DFT results

Y2In3AlN6 [Amm2, #38] was studied in DFT (r2SCAN), where its volume per atom equals 12.8 A^3/atom. Within DFT-PBEsol, Mg4TiSnO8 [F-43m] (on the lattice of Mg4SnSiO8) is found to have a static dielectric constant κ of 9.2. Within DFT-PBEsol, Sc2Pt8GaSb [R3m] is found to have a theoretical density of 14.68 g/cm^3, an average distance from each atom to its closest neighbor of 2.696 Å, a lattice constant a of 5.260 Å and a ⟨d_NN⟩ (Sc site, 16-fold coordination) of 3.154 Å. Within DFT (LDA), Ta2WGe6 [C222, #21] is found to have an electronic density of states near the Fermi level (within about 0.2 eV) of 0.285 states/eV per atom. ordered Cd0.5Zn0.5O [P3m1, #156] was studied in MACE-MPA-0 (machine-learned potential), where its ΔE relative to P4/mmm equals -118.9 meV atom⁻¹. Within DFT-PBEsol, ordered Cd0.25Zn0.75S [Pm, #6] ((100) plane strained biaxially by -2.4%) is found to have a longest Zn–neighbour distance in the first coordination sphere of 2.332 Å and an out-of-plane strain normal to (100) of 1.724 %. ε-indium monoselenide was studied in CHGNet 0.3.0+D3(BJ) (machine-learned potential) (remark: without LO-TO splitting), where its highest-frequency Γ mode without LO–TO splitting equals 167 1/cm. Experimentally, InSe (P-6m2) has a highest zone-centre phonon of 226 cm⁻¹ (Raman scattering). Hg6SSe3Te2 [P3m1] was studied in DFT-PBEsol, where its volume per atom equals 30.3 A^3/atom. Within PBE0, InGaAl2N4 [P-42m, #111] ((001) plane strained biaxially by +1%) is found to have a calculated bandgap energy of 3.80 eV. magnesium antimonide (Mg3Sb2) [P-3m1, #164] (in the Mg3Bi2 lattice) was studied in PBE+D3(BJ) (remark: doubtful: the gap is so narrow that the bands may be crossed or inverted), where its calculated bandgap energy equals 0.05 eV. In experiments on unstrained Mg3Sb2 (P-3m1), the band gap is 0.8 eV. Within DFT-PBE, KGe2Br5 [I4/mcm] (on the lattice of KSn2Br5) is found to have a hole conductivity effective mass (directional harmonic mean) of 2.496 mₑ. Al2PSb [P3m1] was studied in hybrid DFT (HSE06), where its calculated smallest direct gap equals 0.864 eV. w-aluminum nitride (+2.4% biaxial strain parallel to (11-20), zero out-of-plane strain) was studied in PBE+D3 (remark: without LO-TO splitting), where its highest-frequency Γ mode without LO–TO splitting equals 682 1/cm. In experiments on AlN (F-43m), the highest zone-centre phonon is 646 cm⁻¹ (film, infrared spectroscopic ellipsometry). calcite calcium carbonate was studied in PET-MAD-S 1.6+D3(BJ) (machine-learned potential), where its volume per atom equals 12.2 A^3/atom. In experiments on CaCO3 (R-3c), the volume is 12.25 Å³/atom (297 K, diffraction). Within DFT (LDA), MnCoNi6 [R-3m, #166] (under an applied pressure of 8 GPa) is found to have an electronic density of states near the Fermi level (within about 0.2 eV) of 1.454 states/eV per atom, a spin polarization near the Fermi level of -19.79 % and a largest local spin magnetic moment μ_spin of 2.700 Bohr magnetons. Within PET-OMat-S (machine-learned potential), CoAl4 [I4/m, #87] (-0.8% [001] uniaxial strain) is found to have a volume per atom of 14.1 A^3/atom.